First-principles data

Compound	System	measured	Theory	VBM depth below vacuum [eV]
Cs₂SnI₆ double perovskite	(111) facet, d_slab = 13.9 Å	Cs2SnI6 (Fm-3m): ionisation energy = 5.94 eV (powder, 300 K, UPS)	r²SCAN	6.00